Simulation summary

When γ′-trinickel aluminide (space group Pm-3m) (at 8 GPa) is calculated with GGA-PBEsol, the lattice constant a is 3.477 Å, the density is 8.025 g/cm³, the mean distance to the nearest neighbour is 2.458 Å, the shortest distance from Ni to its first shell of neighbours is 2.458 Å, the longest distance from Ni to its first shell of neighbours is 2.458 Å and the change in volume is -3.572 %. Experiment gives Ni3Al (Pm-3m) at ambient pressure a = 3.568 Å. Experiment gives Ni3Al (Pm-3m) at ambient pressure a density of 7.5 g/cm³. We ran GGA-PBE on In2AlAs3 (space group I-4m2) and found that its lattice constant a is 4.263 Å, its lattice constant c is 18.09 Å, its density is 4.863 g/cm³ and its mean distance to the nearest neighbour is 2.586 Å. We ran r²SCAN on orthorhombic scandium tantalate (space group Cmc21) and found that its lattice constant a is 3.732 Å, its lattice constant b is 15.66 Å, its lattice constant c is 5.220 Å, its density is 6.312 g/cm³, its mean distance to the nearest neighbour is 1.957 Å and its shortest distance from Sc to its first shell of neighbours is 2.076 Å. We ran PBE+U on Fe3SeO6 (space group P-1) and found that its lattice constant a is 6.058 Å, its lattice constant b is 6.063 Å and its lattice constant c is 6.112 Å. When CoMnV2O7 (space group C2) (-3% uniaxial strain along [010]) is calculated with GGA-PBEsol, the lattice constant a is 6.270 Å, the lattice constant b is 8.200 Å, the lattice constant c is 5.085 Å, the density is 4.272 g/cm³, the mean distance to the nearest neighbour is 1.769 Å and the shortest distance from O to its first shell of neighbours is 1.668 Å. We ran GGA-PBE on monoclinic ordered Mg0.4Cd0.6S0.2Te0.8 (space group Cm) (-0.8% uniaxial strain along [010]) and found that its lattice constant a is 15.07 Å, its lattice constant b is 4.503 Å, its lattice constant c is 11.15 Å, its density is 4.687 g/cm³, its mean distance to the nearest neighbour is 2.715 Å and its shortest distance from Cd to its first shell of neighbours is 2.602 Å. When orthorhombic VNbO4 (space group Cmmm) (-2.4% uniaxial strain along [100]) is calculated with GGA-PBEsol, the lattice constant a is 6.411 Å, the lattice constant b is 6.635 Å, the lattice constant c is 3.000 Å, the density is 5.409 g/cm³, the mean distance to the nearest neighbour is 1.961 Å and the shortest distance from V to its first shell of neighbours is 1.949 Å. When triclinic AgBiV4O12 (space group P-1) (+3% uniaxial strain along [010]) is calculated with GGA-PBE, the lattice constant a is 5.667 Å, the lattice constant b is 7.506 Å, the lattice constant c is 7.181 Å, the density is 4.175 g/cm³, the mean distance to the nearest neighbour is 1.796 Å and the shortest distance from V to its first shell of neighbours is 1.632 Å.